As measured, Ca3Si2O7 (P21/c) has a volume of 13.35 Å³/atom (diffraction). r²SCAN, at 300 K with vibrations predicts that rankinite (Ca3Si2O7) has a r2SCAN volume at room temperature including vibrational effects of 13.57 A^3/atom.
r²SCAN, at 300 K with vibrations gives Ba3SiO (Pnma) a r2SCAN volume at room temperature including vibrational effects of 31.35 A^3/atom.
r²SCAN+rVV10, at 300 K with vibrations predicts that tetragonal Nb3Te2 (I4/mmm) has a r2SCAN volume at room temperature including vibrational effects of 22.76 A^3/atom.
r²SCAN, at 300 K with vibrations predicts that monoclinic TiNb2C2 (C2/c) has a r2SCAN volume at room temperature including vibrational effects of 12.97 A^3/atom.
r²SCAN, at 300 K with vibrations gives trigonal CaMn2As2 (P-3m1) a r2SCAN volume at room temperature including vibrational effects of 21.82 A^3/atom.
r²SCAN, at 300 K with vibrations predicts that orthorhombic Y2NiZn (Amm2) has a r2SCAN volume at room temperature including vibrational effects of 22.01 A^3/atom.
r²SCAN, at 300 K with vibrations predicts that hexagonal MoRu3 (P-6m2) has a r2SCAN volume at room temperature including vibrational effects of 14.12 A^3/atom.
r²SCAN, at 300 K with vibrations predicts that orthorhombic GdVO3 has a r2SCAN volume at room temperature including vibrational effects of 11.57 A^3/atom.